formula	symmetry	system	measured	functional	remark	result
PdNiAl3	No. 156	(11-20) face, 8.1 Å film	-	revPBE	-	theoretical bandgap 0.0 eV
GaAlO3	R3m	sheet, 1 layer	-	LDA	doubtful	conduction band minimum below the vacuum level 5.0 eV
FeCoNi	No. 107	-	FeCoNi (alloy, Fm-3m): bulk modulus = 177 GPa (from single-crystal sound velocities)	SevenNet-0 (machine-learned potential)	doubtful: it relaxed to a cell whose proportions differ from the given one's by over 8%	bulk modulus 57 GPa
SrRu2As2	No. 139	(1 0 0) face, 6.2 Å film	-	PBEsol	-	⟨dNN⟩ 2.555 Å; slab thickness d between the centres of the outermost atoms 4.327 Å; shortest nearest-neighbor distance 2.343 Å
W3SiGe5	Fmm2	(010) surface, 21.2 Å film	-	BLYP	doubtful: it includes the strain energy of another functional's geometry	E_surf 0.9 J m⁻²
Mo2SSe3	P3m1	neutral F interstitial, 24-atom cell	-	PBE+D3(BJ)	doubtful: the cells may differ in a second way, such as a distortion that only some of them made, so their differences needn't come from the stated change	theoretical largest gap near EF 0.355 eV
δ′-Ti2N	I41/amd	(110) surface, 4.4 Å film	-	PET-OMat-S (machine-learned potential)	-	E_surf 2.5 J m⁻²
Ti2Se2STe	P3m1	-	-	LDA	-	cell volume per atom 21 A^3/atom
IrNiGeSi	No. 31	(1 0 0) face, 7.1 Å film	-	PBE	-	E_surf 1.7 J m⁻²
Cd2ZnSSe2	No. 119	(1 0 0) face, 8.4 Å film	-	LDA	doubtful: it includes the strain energy of another functional's geometry	E_surf 0.5 J m⁻²
CsRbGe2Br6	No. 6	neutral Ge self-interstitial, 30-atom cell, from the pure elements	-	MACE-MPA-0 (machine-learned potential)	-	energy of formation 1.3 eV
RuP	Pnma	(100) surface, 11.0 Å film	-	r2SCAN	-	density of electronic states g(E) within roughly 0.2 eV on either side of the Fermi level 0.666 states/eV per atom
Hf2Zr2CN3	No. 166	-	-	PBE	-	lattice parameter a 3.252 Å; cell length c 31.87 Å
Au3In	No. 69	-	-	PBE	-	theoretical bandgap 0.0 eV
Sn4GeS3Te2	R3m	-	-	r2SCAN	-	theoretical minimum direct band gap 0.161 eV
zirconium dioxide	-	(100) slab, about 8 Å thick	-	r2SCAN+rVV10	-	conduction band minimum below the vacuum level 3.6 eV
zinc-blende GaSb	F-43m	-	a = 6.096 Å (zincblende, 298 K), density = 5.619 g/cm³ (sphalerite)	LDA	-	lattice parameter a 6.056 Å; mass per unit volume 5.727 g/cm^3; ⟨dNN⟩ 2.622 Å; mean bond length at the Ga site for 4-fold coordination 2.622 Å
indium phosphide	No. 194	(10-10) face, 10.1 Å film	-	LDA	-	density of electronic states g(E) within roughly 0.2 eV on either side of the Fermi level 0.498 states/eV per atom
Nb4FeSe8	No. 12	-	-	PBE+D3(BJ)	-	density of electronic states g(E) within roughly 0.4 eV on either side of the Fermi level 0.505 states/eV per atom
cubic aluminum phosphide	-	(1 1 0) face, 7.7 Å film	-	PBE+D3	-	ionisation energy 5.6 eV
MoVSSe3	No. 156	P on the Se site (site 1 of 3), under -1% of biaxial strain in the (0001) plane, 8.33% P	-	PBE+D3(BJ)	-	density of electronic states g(E) within roughly 0.4 eV on either side of the Fermi level 0.466 states/eV per atom; spin polarisation in the vicinity of the Fermi level -20.51 %; net spin magnetization integrated over the cell 3.237 Bohr magnetons; largest local magnetic moment (spin contribution) 0.756 Bohr magnetons
ThSi2	I41/amd	(110) surface, 7.2 Å film	-	r2SCAN	-	⟨dNN⟩ 2.616 Å; slab thickness d between the centres of the outermost atoms 5.955 Å; shortest nearest-neighbor distance 2.354 Å
cuprite (copper(I) oxide)	-	(1 1 1) face, 12.5 Å film	-	PBE	-	⟨dNN⟩ 1.869 Å; slab thickness d between the centres of the outermost atoms 11.35 Å; shortest nearest-neighbor distance 1.845 Å
HfZrNbN3	No. 156	(11-20) face, 8.0 Å film	-	r2SCAN	-	density of electronic states g(E) within roughly 0.2 eV on either side of the Fermi level 0.463 states/eV per atom
VAu4	I4/m	(110) surface, 9.2 Å film	-	SevenNet-l3i5 (machine-learned potential)	-	E_surf 0.8 J m⁻²
In4NSb3	Amm2	-	-	LDA	-	lattice parameter a 4.247 Å; unit-cell parameter b 8.675 Å; cell length c 12.15 Å
Mg2PCl	P-6m2	-	-	LDA	-	electron effective mass 0.26 m_e
hafnium silicon telluride	No. 129	(1 0 0) face, 3.7 Å film	-	PBE	-	E_surf 1.3 J m⁻²
m-hafnia	-	-	a = 5.117, b = 5.175, c = 5.291 Å (on the paper's own axes), density = 10.108 g/cm³ (monoclinic, baddeleyite type, 298 K, X-ray density)	PBEsol	-	lattice parameter a 5.099 Å; unit-cell parameter b 5.174 Å; cell length c 5.265 Å; mass per unit volume 10.21 g/cm^3; ⟨dNN⟩ 2.073 Å; cell angle beta (conventional cell) 99.59 degrees
ordered SnS0.5Se0.5	No. 166	(11-20) face, 8.3 Å film	-	r2SCAN	-	ionisation energy 4.7 eV
GaAlSb2	P3m1	neutral Sb vacancy (next to 1 Al and 3 Ga), 36-atom cell	-	PBEsol	doubtful	net spin magnetization integrated over the cell 0.219 Bohr magnetons; largest local magnetic moment (spin contribution) 0.016 Bohr magnetons
HfSnSe4	No. 164	neutral Hf-site vacancy, 24-atom cell	-	PBE	doubtful: the moment doesn't fit the electron count, so bands are partly filled on this k-mesh	net spin magnetization integrated over the cell 0.546 Bohr magnetons; largest local magnetic moment (spin contribution) 0.103 Bohr magnetons